Computed values

MgZn₄S₃Se₂ (space group R3m, no. 160) (under biaxial strain of -2.4% in the (0001) plane) was studied in PET-MAD-S 1.6+D3(BJ) (machine-learned potential), where its energy relative to the unstrained cell equals 10.53 meV/atom and its mean in-plane stress, positive in tension equals -3.420 GPa.
Within PBEsol, Cs5RbBr6 (space group P-3m1) is found to have a mean electron mass of 0.37 m_e.
Within r²SCAN+rVV10, LaCu (space group Pm3̄m, no. 221) is found to have a density of states within about 0.2 eV of the Fermi level of 0.779 states/eV per atom and a mean Fermi velocity of 5.674 10⁵ m/s.
Ba₂GdInTe₅ (space group Cmc2₁, no. 36) was studied in PBE+U, where its energy of formation equals -1.5 eV/atom.
Fe5Co2Ni3 (space group P2/m) was studied in PET-OMat-S (machine-learned potential), where its shear modulus (Hill average) equals 59.19 GPa, its Young's modulus (Hill average) equals 157.6 GPa, its Poisson's ratio (Hill average) equals 0.332, its longitudinal speed of sound in a polycrystal equals 5.264 km/s, its transverse speed of sound in a polycrystal equals 2.643 km/s and its elastic Debye temperature equals 394.0 K.
Within SevenNet-l3i5 (machine-learned potential), CaSrHf₂O₆ (space group Amm2, no. 38) is found to have a shear modulus (Hill average) of 86.11 GPa, a Young's modulus (Hill average) of 216.0 GPa, a Poisson's ratio (Hill average) of 0.254, a longitudinal speed of sound in a polycrystal of 6.081 km/s, a transverse speed of sound in a polycrystal of 3.491 km/s and an elastic Debye temperature of 483.1 K.
Within PBE+U, Ca₅Cr₂BiO₁₀ (space group I4/mmm, no. 139) is found to have a lattice constant a of 5.260 Å and a lattice constant c of 17.17 Å.
Within PBE, Fe₅Pt₂ (space group C2/m, no. 12) is found to have a density of states within about 0.2 eV of the Fermi level of 0.970 states/eV per atom, a spin polarisation near the Fermi level of -53.40 % and a largest spin moment on one atom of 2.739 μB.
Within PBE, berlinite (AlPO4) (space group P3121) (-1.6% biaxial strain in the (11-20) plane) is found to have a volume of 13 Å³/atom. Measurements on unstrained AlPO4 (P3221) find a volume of 12.88 Å³/atom (298 K, diffraction).
Cu₅NiSn₂ (space group Pmm2, no. 25) (-0.8% uniaxial strain parallel to [010]) was studied in r2SCAN, where its density of states within about 0.2 eV of the Fermi level equals 0.331 states/eV per atom.
Within PBE, HfWTi₂O₈ (space group P4̄m2, no. 115) is found to have an energy of formation of -2.8 eV/atom.
LuNi₅ (space group P6/mmm, no. 191) (+1% uniaxial strain parallel to [11̄00]) was studied in PBEsol, where its calculated band gap equals 0.0 eV.
InAl3P2As2 (space group Pm) (+2.4% biaxial strain in the (001) plane) was studied in PBE+D3(BJ), where its hole mass (harmonic mean over directions) equals 0.213 m_e, its energy relative to the unstrained cell equals 12.51 meV/atom and its mean in-plane stress, positive in tension equals 3.542 GPa.
Nb3CS2 (space group P-3m1) was studied in PBEsol, where its density equals 7.019 g/cm³, its mean distance to the nearest neighbour equals 2.377 Å, its lattice constant a equals 3.135 Å, its lattice constant c equals 19.73 Å and its mean distance from the S site to its 6 nearest neighbours equals 2.586 Å.
Within WC, InAl₂BSb₄ (space group P3m1, no. 156) is found to have a density of states within about 0.2 eV of the Fermi level of 0.103 states/eV per atom.
A sheet of AlGaCdS₄ (cell parameters taken from AlGaMgS₄) was studied in WC (remark: doubtful), where its work function equals 6.5 eV.